DFT results

According to DFT (LDA), KBaSb (P63/mmc) has an atomic volume of 36.0 Å³/atom. At the DFT (LDA) level, Mg4CuAg3Sb4 (P-43m) shows an atomic volume of 21.0 Å³/atom. At the DFT-PBEsol level, TaNb3CN (Cm, no. 8) shows an atomic volume of 13.6 Å³/atom. According to mBEEF, Fe2CrCSn (P4/mmm, no. 123) (under uniaxial strain of -1.5% in the [001] direction) has an atomic volume of 12.1 Å³/atom. According to r2SCAN+rVV10, LuO3 (lutetium oxide) (Cmcm, no. 63) (under biaxial strain of +2% in the (001) plane) has an atomic volume of 11.2 Å³/atom. At the revTPSS level, B2 CdO shows an atomic volume of 12.2 Å³/atom. Experiment gives CdO (Fm-3m) a volume of 12.94 Å³/atom (diffraction). At the DFT-r2SCAN level, Cd3HgTe4 (Pmm2) shows an atomic volume of 35.3 Å³/atom. At the r2SCAN+SOC level, Zr2InAl (P4/mmm) shows an atomic volume of 20.6 Å³/atom.